Calculated properties

Crystal & Space group & Functional & Cell volume per atom [Å^3/atom] & experiment \\
\hline
NpLi$_{8}$O$_{6}$ & No. 148 & r2SCAN+U & 9.7 & - \\
Zn$_{2}$Pt$_{2}$Pd$_{5}$ & No. 9 & r2SCAN meta-GGA & 14.7 & - \\
Mg$_{24}$La$_{5}$ & No. 217 & r2SCAN meta-GGA & 26.1 & - \\
La2PdAu3Zn4 & P-4m2 & r2SCAN meta-GGA & 20.4 & - \\
SnCdNa$_{2}$ & No. 194 & r2SCAN meta-GGA & 27.2 & volume = 27.25 Å³/atom (diffraction) \\
CuNiP & No. 216 & r2SCAN meta-GGA & 12.5 & - \\
SbTe$_{2}$ & No. 64 & r2SCAN+rVV10 & 31.5 & - \\
Y$_{6}$ON$_{5}$ & No. 12 & r2SCAN meta-GGA & 14.5 & - \\
Pd$_{15}$P$_{2}$ & No. 148 & r2SCAN meta-GGA & 14.9 & volume = 14.65 Å³/atom (diffraction) \\
PtZr$_{3}$C & No. 74 & r2SCAN meta-GGA & 18.0 & - \\
MgPdAg2 & P4/mmm & r2SCAN meta-GGA & 16.4 & - \\
CuLaP$_{2}$ & No. 42 & r2SCAN meta-GGA & 19.2 & - \\